DFT results

In the lab, MoF3 (R-3c) shows a volume of 14.10 Å³/atom (diffraction). According to mBEEF, MoF₃ (R3̄c) (remark: not the ground state) has a mean atomic volume of 14 A^3/atom.
According to r²SCAN+rVV10, AlCo₃Ge₂ (P6/mmm) (remark: doubtful: it includes the strain energy of another functional's geometry) has a heat of formation of -0.2 eV/atom.
At the SevenNet-l3i5 (machine-learned potential) level, Lu₄C₃ (I4̄3d) shows a mean atomic volume of 16 A^3/atom.
According to PBEsol+D3, SbGaSSe2 (R3m) has a mean atomic volume of 25 A^3/atom.